DFT results

At the HSE12 level, Ca1 La1 Pt2 Si4 (Amm2) (on the lattice of CaLaNi2Si4) shows a density of states within about 0.2 eV of the Fermi level of 0.259 states/eV per atom.
According to MACE-MPA-0 (machine-learned potential), As2 O1 S1 Ta2 (P-1) (remark: doubtful: it relaxed to a cell whose proportions differ from the given one's by over 8%) has a formation energy of -0.94 eV per atom.
At the mTASK level, SrSnTeO6 (P312) shows an electron effective mass of 0.60 electron masses.
According to GGA-PBEsol, O6 Pb2 Sn1 Ti1 (Fm-3m) (+2.25% biaxial strain in the (001) plane) has a volume of 13.2 Å³ per atom.
At the GAM level, In4PAsSb2 (Aem2) (at 2 GPa) shows a volume of 31.7 Å³ per atom.
At the HSE level, Al1 Fe1 Sn1 (I4mm) shows a largest spin moment on one atom of 1.787 μB.
Experiment gives Np3 Tl1 (Pm-3m) a volume of 26.16 Å³/atom (diffraction). At the PET-OMat-S (machine-learned potential) level, Np3 Tl1 (Pm-3m) shows a volume of 25.3 Å³ per atom.
According to PET-MAD-S 1.6 (machine-learned potential), Au6CdBi (Pmm2) has a lowest optical phonon at the zone centre (negative if imaginary) of 30.13 cm⁻¹.
According to HISS, ordered Ga0.5Al0.5P0.25As0.75 (P3m1) has a theoretical band gap of 2.14 eV.
At the SevenNet-l3i5 (machine-learned potential) level, Sc3InO6 (R3) shows a volume of 12.3 Å³ per atom.
According to HSE, As1 B5 P2 Sb2 (Imm2) has a theoretical smallest direct gap of 1.169 eV.
At the PET-OMat-S (machine-learned potential) level, Fe1 Mg1 Pd6 (P4/mmm) (-1% biaxial strain in the (001) plane) shows a volume of 15.0 Å³ per atom.